First-principles data

Calculations on tetragonal Zn3S2Te (space group I-4m2) (ε = -1.5% along [001], all other strain components zero) with HSE06 hybrid DFT yield a calculated E_gap of 2.3 eV.
Calculations on monoclinic BaSrSc2Se6 (space group Cm) with optB88-vdW yield a calculated E_gap of 1.3 eV.
With rMS-RPBEl, we obtain for Sr2ZrTiO6 (space group C2/m) (+1.6% biaxial strain in the (001) plane) a calculated E_gap of 2.8 eV.
With HSE06 hybrid DFT, we obtain for YAlSi (space group I41md) a calculated E_gap of 0.0 eV.
Calculations on L12-ordered AuNi3 (constrained to the AuCu3 lattice) with HISS yield a calculated E_gap of 0.0 eV.
Calculations on rhombohedral In3Al2P2Sb3 (space group R3m) (uniaxially strained by +1.5% along [1-100]) with DFT-LDA yield a calculated E_gap of 0.0 eV.
With SOGGA, we obtain for HfZrS4 (space group C2/c) a calculated E_gap of 0.9 eV.
With DSH, we obtain for rhombohedral SrCaBiBr (space group R3m) a calculated E_gap of 1.3 eV.
Calculations on InGa3Al4N8 (space group R3m) with HISS yield a calculated E_gap of 3.4 eV.
With HSE06 hybrid DFT, we obtain for VRh2Ir (space group P4/mmm) a calculated E_gap of 0.0 eV.
Calculations on tetragonal Al3NiPt4 (space group I4/mmm) with HSE06 hybrid DFT yield a calculated E_gap of 0.0 eV.
Calculations on cubic Zn3Te2Cl2 (space group I213) with HSE06 hybrid DFT yield a calculated E_gap of 2.5 eV.
With PBEsol+DMFT, we obtain for tetragonal TaCuRhZn (space group I-4m2) a calculated E_gap of 0.0 eV.
Calculations on AgCu2PS4 (space group Pmn21) (+1.6% uniaxial strain along [010]) with evGW@r²SCAN yield a calculated E_gap of 2.2 eV.
Calculations on tetragonal Ba2HfS2Se2 (space group I4/mmm) with rVV10+SOC yield a calculated E_gap of 0.6 eV.
With r2SCAN meta-GGA, we obtain for Mn4Ru2Al3Ga3 (space group I4/mmm) a calculated E_gap of 0.0 eV.
With HSE06 hybrid DFT, we obtain for L10 VIr (space group P4/mmm) (strained +5.4% in shear between [110] and [001]) a calculated E_gap of 0.0 eV.
With HSEsol, we obtain for hexagonal Nb4WC2N3 (space group P-6m2) a calculated E_gap of 0.0 eV.
Calculations on tetragonal LiLa2AuO2Se2 (space group P-4m2) with revPBE0 yield a calculated E_gap of 2.9 eV.
Calculations on tetragonal BiSO (space group I4/mmm) with r²SCANh yield a calculated E_gap of 1.1 eV.
Experimentally, WRu (phase not stated) has a band gap of 0 eV (a metal, no gap). Calculations on orthorhombic WRu (space group Cmmm) with HSE06 hybrid DFT yield a calculated E_gap of 0.0 eV.
In the lab, AgI (phase not stated) shows a band gap of 2.78 eV. With GW (G0W0 from HSE06), we obtain for NaCl-type silver iodide a calculated E_gap of 2.1 eV.
Calculations on SrCaF2Br2 (space group P-1) with HSE06 hybrid DFT yield a calculated E_gap of 6.0 eV.
Calculations on rhombohedral B2PSb (space group R3m) (+4.5% (0001) biaxial strain) with GLLB-SC yield a calculated E_gap of 0.9 eV.
Calculations on orthorhombic LiMgInO3 (space group Imm2) with r2SCAN meta-GGA yield a calculated E_gap of 3.3 eV.
With HSE06 hybrid DFT, we obtain for monoclinic Cs2Al2SeS3 (space group Pm) a calculated E_gap of 4.1 eV.
Calculations on trigonal Mg2Hg2Se3Te (space group P3m1) with r2SCAN meta-GGA yield a calculated E_gap of 0.4 eV.
Measurements on MgTe (zincblende, F-43m) at ambient pressure find a band gap of 3.4 eV (direct, low temperature). With evGW@r²SCAN, we obtain for MgTe (space group P42/mnm) (at 2 GPa) a calculated E_gap of 4.4 eV.
With HSE06 hybrid DFT, we obtain for trigonal ZrCo2P2 (space group P-3m1) (under 3 GPa pressure) a calculated E_gap of 0.0 eV.
When unstrained MgO (Fm-3m) is measured, the band gap is 7.8 eV. With GW (G0W0 from r²SCAN), we obtain for rock salt magnesium oxide (uniaxially strained by +1.6% along [110]) a calculated E_gap of 7.5 eV.
Calculations on hexagonal TaCu (space group P-6m2) with TM yield a calculated E_gap of 0.0 eV.
With r2SCAN meta-GGA, we obtain for orthorhombic TaIrNi (space group Imm2) a calculated E_gap of 0.0 eV.